| compound | space group | case | functional | remark | result | experiment |
|---|---|---|---|---|---|---|
| La2PdZnAs2O2 | P-4m2 | +2.4% biaxial strain in the (110) plane, other dimensions held | DFT (LDA) | - | density of states within about 0.2 eV of the Fermi level 0.476 states/eV per atom | - |
| Pd | Fm3̄m, #225 | - | AM05 | - | density of states within about 0.2 eV of the Fermi level 2.197 states/eV per atom; mean Fermi velocity 2.977 10⁵ m/s; Drude plasma energy (mean over directions) 7.499 eV; resistivity times mean free path, ρλ (mean over directions) 4.044 10⁻¹⁶ Ω m² | plasma energy = 5.46 eV (Drude fit by eye to infrared optical constants) |
| Cd₅Ag | P6̄m2, #187 | - | HISS | doubtful | density of states within about 0.2 eV of the Fermi level 0.168 states/eV per atom | - |
| WReS₃Te | P3m1, #156 | +2.25% shear deformation between [0001] and [11̄00] | HSE06+D3(BJ) | - | density of states within about 0.2 eV of the Fermi level 0.281 states/eV per atom; energy relative to the unstrained cell 0.704 meV/atom; shear stress 0.547 GPa | - |